crystal; symmetry; system; functional; calculated minimum direct band gap [eV]; observed
ordered Na0.5Li0.5LaHf2O6; No. 1; -; hybrid DFT (HSE06); 5.496; -
Ag3VO4 (silver orthovanadate); No. 121; -; HSEsol; 2.238; -
ordered Cd0.5Zn0.5S; No. 160; -1.6% uniaxial strain along [0001]; DFT-PBEsol; 1.300; -
Sc3InAlN5; R3m; -; DFT (r2SCAN); 1.737; -
alpha-cesium chloride; No. 221; -1.5% biaxial strain in the (111) plane; B3PW91; 7.210; unstrained CsCl (Pm-3m): band gap = 8.4 eV (approximate, exciton absorption not clearly separated, optical absorption)
NaYGe2O6; P4/mmm; at 8 GPa; GW (G₀W₀@PBE); 4.594; -
ordered ZnSn0.5Ge0.5O3; No. 146; -4.5% biaxial strain in the (0001) plane; HSE06@PBE; 3.099; -
rock-salt AgCl; Fm-3m; -1.5% biaxial strain in the (110) plane; GFN1-xTB (tight binding); 3.137; unstrained AgCl (Fm-3m): smallest direct gap = 5.1 eV (roughly, at an unstated temperature, from the absorption edge)
B4As3Sb; No. 8; -2% biaxial strain in the (001) plane; GLLB-SC; 1.639; -
CdI2-type tin(IV) selenide; -; -; GW (G₀W₀@PBE); 1.304; smallest direct gap = 1.97 eV (CdI2 type, single crystal, 77 K, allowed direct transitions, optical absorption edge)
Zn7S6Se; No. 44; -0.5% biaxial strain in the (001) plane; mBJ; 3.341; -
Zn2STe; P3m1; -; DFT (r2SCAN); 0.781; -